Calculated properties

With DFT (PBE), we obtain for Ti2CuZnSi4 [P-4m2] a theoretical electronic band gap of 0.00 eV. Calculations on calcite-type MgCO3 with GW (G0W0@PBEsol) yield a theoretical electronic band gap of 8.23 eV. Calculations on Zn2SeTe [P3m1] (-0.5% biaxial strain in the (11-20) plane) with PBEsol+U yield a theoretical electronic band gap of 0.79 eV. Experiment gives unstrained ZnSe0.5Te0.5 (alloy, F-43m) a band gap of 2.3 eV. With DFT (PBE), we obtain for MgZnO2 [R-3m] (-2% biaxial strain in the (0001) plane) a theoretical electronic band gap of 2.15 eV. Measurements on Mg0.5Zn0.5O (alloy) find a band gap of 4.5 eV (film, metastable solid solution). Calculations on ZrGeSi2O8 [P3m1] (on the lattice of TiGeSi2O8) with r²SCAN+rVV10 yield a theoretical electronic band gap of 4.73 eV. With HSE03, we obtain for a nanosheet of SnSSe a theoretical electronic band gap of 1.48 eV. With optB88-vdW, we obtain for CrNbS4 [P-6m2] (remark: doubtful) a theoretical electronic band gap of 0.00 eV. With DFT (PBE), we obtain for HfSnO4 [P21212] a theoretical electronic band gap of 3.08 eV. With PBE0@PBE, we obtain for AuBiP2O7 [C2] a theoretical electronic band gap of 5.26 eV. With HSE06@PBE, we obtain for CdZn2S3 [P3m1] (biaxial ε∥ = +1.6%, (0001) plane) a theoretical electronic band gap of 2.52 eV. Calculations on SSi3O8 [C2] with DFT (PBEsol) yield a theoretical electronic band gap of 4.33 eV. Calculations on ZnGaAlS4 [I-4] with PW91 yield a theoretical electronic band gap of 2.97 eV. With GLLB-SC, we obtain for ZrWO5 [I4mm] a theoretical electronic band gap of 3.41 eV. Calculations on HfWO4 [Cmmm] (uniaxially strained by -1% along [001]) with DFT (r2SCAN) yield a theoretical electronic band gap of 0.00 eV. Calculations on 2H-AlN with hybrid DFT (HSE06) yield a theoretical electronic band gap of 5.75 eV. In the lab, AlN (P63mc) shows a band gap of 6.02 eV (298 K, direct). Calculations on tetragonal BaTiO3 [P4mm] (-0.5% uniaxial strain along [001]) with hybrid DFT (HSE06) yield a theoretical electronic band gap of 3.29 eV. In experiments on unstrained BaTiO3 (P4mm), the band gap is 3.15 eV. Calculations on orthorhombic CaCl2 [Pnnm] (biaxial ε∥ = +2%, (100) plane) with hybrid DFT (HSE06) yield a theoretical electronic band gap of 7.03 eV. As measured, unstrained CaCl2 (Pnnm) has a band gap of 10.5 eV (single crystal, XPS and quantum yield). With SCAN, we obtain for zinc-blende CdTe (biaxial ε∥ = -1.2%, (001) plane) a theoretical electronic band gap of 1.00 eV. When unstrained CdTe (β, F-43m) is measured, the band gap is 1.44 eV (300 K). Calculations on ScTaCl8 [P2] with r²SCANh yield a theoretical electronic band gap of 3.04 eV. Calculations on NiAs-type MnSb [P63/mmc] with rSCAN yield a theoretical electronic band gap of 0.00 eV. Calculations on HfMo2Se6 [P-3m1] with hybrid DFT (HSE06) yield a theoretical electronic band gap of 0.00 eV. With DFT (r2SCAN), we obtain for ordered Ba0.5Sr0.5Hf0.5Ti0.5O3 [Pmmm] (uniaxially strained by -3% along [001]) a theoretical electronic band gap of 2.74 eV. With hybrid DFT (HSE06), we obtain for Cu2O [R-3m] (uniaxially strained by +2.4% along [1-100]) a theoretical electronic band gap of 2.65 eV. In experiments on unstrained Cu2O (cuprite, Pn-3m), the band gap is 2.17 eV (single crystal, 1.2 K, optical absorption). Calculations on Hf2NbTi3C6 [C2/m] with SCAN yield a theoretical electronic band gap of 0.00 eV.